Simulation summary

formula  space group  case  theory  remark  result  lab value
Ca<sub>2</sub>AgAu<sub>3</sub>Ge<sub>2</sub>S<sub>4</sub>Se<sub>4</sub>  P2, No. 3  -  TM  doubtful: it includes the strain energy of another functional's geometry  formation energy -0.59 eV/atom  -
Si4C3Sn  R3m  -  PBEsol  -  volume 13.7 Å³/atom  -
Fe5Si  P-3m1  -  HSE06  doubtful: it includes the strain energy of another functional's geometry  formation energy -0.04 eV/atom  -
ordered Mg<sub>0.8</sub>Zn<sub>0.2</sub>Y (101) surface  P4/mmm, No. 123  10.8 Å thick film  SevenNet-0 (machine-learned potential)  -  surface energy 0.76 J/m2  -
Au2Zn3  P-3m1  (11-20) surface, 8.6 Å film  GAM  doubtful: it includes the strain energy of another functional's geometry  surface energy 0.55 J/m2  -
Mg<sub>3</sub>RhCu<sub>2</sub> (10-10) surface  P-3m1, No. 164  7.6 Å thick film  HSE06  -  density of states within about 0.2 eV of the Fermi level 0.299 states/eV per atom  -
AlCu  P21/m  (010) surface, 11.9 Å film  HSE06  doubtful: it includes the strain energy of another functional's geometry  surface energy 1.31 J/m2  -
IrCuB  Fdd2, No. 43  -  MS-PBEl  -  density of states within about 0.4 eV of the Fermi level 0.228 states/eV per atom  -
AgAlS<sub>2</sub> (silver aluminum sulfide)  P3m1, No. 156  -  HSE12  -  calculated widest gap near the Fermi level 3.199 eV; calculated gap between filled and empty levels 3.199 eV  AgAlS2 (I-42d): band gap 3.13 eV (single crystal, room-temperature gap)
ordered CdS<sub>0.5</sub>Se<sub>0.5</sub> (100) surface  Pmmn, No. 59  7.8 Å thick film  HSE06  -  ionization potential 5.63 eV  -
SrMnGa2Ge  P2/m  Si substituting for Ga, 1 in 12  LDA  -  density of states within about 0.4 eV of the Fermi level 0.573 states/eV per atom; spin polarisation near the Fermi level 16.55 %; net spin moment of the cell 2.786 μB; largest spin moment on one atom 1.453 μB  -
Be<sub>2</sub>Si<sub>2</sub>NAs<sub>3</sub>  C2, No. 5  -  PBEsol  -  onset of strong absorption (10 per μm) 2.131 eV; reflectance at 589 nm 38.56 %; refractive index at 589 nm 4.231; extinction coefficient at 589 nm 0.429; refractive index at 193 nm 1.697; extinction coefficient at 193 nm 2.637  -
SrPtAuAl<sub>5</sub> (100) surface  Imm2, No. 44  4.1 Å thick film  r2SCAN  -  surface energy 1.22 J/m2  -
CaY<sub>6</sub>Se<sub>8</sub>  Fm-3m, No. 225  neutral Se vacancy (V<sub>Se</sub>) (6-fold site), 60-atom cell, chemical potentials of the pure elements  PET-OMat-S (machine-learned potential)  -  formation energy 4.22 eV  -
Zr<sub>2</sub>TaMoC<sub>4</sub>  P1, No. 1  -  LDA  -  density of states within about 0.4 eV of the Fermi level 0.374 states/eV per atom  -
MgZn7SSe7  Cm  neutral S interstitial, 32-atom cell, from the pure elements  r2SCAN  -  formation energy 1.85 eV  -
MnSb<sub>2</sub> (manganese diantimonide)  Pa-3, No. 205  (111) slab, 11.2 Å thick film  PBEsol  -  surface energy 0.81 J/m2  -
FrCuO  Cmcm  (100) surface, 6.1 Å film  r²SCAN+D4  -  electron affinity 1.00 eV  -
HgZn<sub>2</sub>S<sub>2</sub>Te (100) surface  Imm2, No. 44  8.0 Å thick film  HSE06  -  surface energy 0.21 J/m2  -
CrTiSiN (11-20) surface  R3m, No. 160  4.3 Å thick film  r2SCAN  -  work function 3.48 eV  -
Ni4Co4Si3Ge  Pm  -  r2SCAN  -  density of states within about 0.4 eV of the Fermi level 0.769 states/eV per atom  -
AgCu<sub>4</sub>In  F-43m, No. 216  neutral In-on-Cu antisite (In<sub>Cu</sub>), 24-atom cell, chemical potentials of the pure elements  rMS-RPBEl  doubtful: it includes the strain energy of another functional's geometry  formation energy 0.34 eV  -
Ti2CuSn  P4/mmm  neutral Sn vacancy, 32-atom cell  r2SCAN  -  density of states within about 0.4 eV of the Fermi level 1.027 states/eV per atom  -
Sb6Se2Te7  Cm  neutral Te-on-Se antisite (6-fold site), 45-atom cell, from the pure elements  r2SCAN  doubtful: it includes the strain energy of another functional's geometry  formation energy 0.39 eV  -
LaAg<sub>8</sub>Cu<sub>4</sub>  C2/m, No. 12  -  HSE06  -  density of states within about 0.4 eV of the Fermi level 0.298 states/eV per atom  -
D03 Fe<sub>3</sub>Ga  -  Hg substitutional on Ga (Hg<sub>Ga</sub>), 1 out of 8  r2SCAN  -  substitution energy 1.87 eV  -
Cs<sub>2</sub>GeBr<sub>6</sub> (111) surface  Fm-3m, No. 225  12.3 Å thick film  GW (G0W0@r²SCAN)  -  calculated smallest direct gap 4.183 eV  -
SrMg<sub>5</sub>Se<sub>6</sub>  C2/m, No. 12  -  LDA  -  electron effective mass 0.14 m_e  -
Ti<sub>12</sub>Hf<sub>3</sub>In  Imm2, No. 44  -  PET-OMat-S (machine-learned potential)  -  bulk modulus 98 GPa  -
WMoRuNi  Pmm2  Fe substituting for Mo, 1 in 8  MGGAC  -  density of states within about 0.4 eV of the Fermi level 0.935 states/eV per atom  -
Ca<sub>2</sub>PdZn<sub>7</sub>  P-4m2, No. 115  neutral B interstitial (B<sub>i</sub>), 30-atom supercell  mBEEF  -  density of states within about 0.4 eV of the Fermi level 0.398 states/eV per atom  -
Mn<sub>2</sub>ZnGa  Fm-3m, No. 225  -  PBEsol  without LO-TO splitting  highest zone-center phonon 262 cm-1  -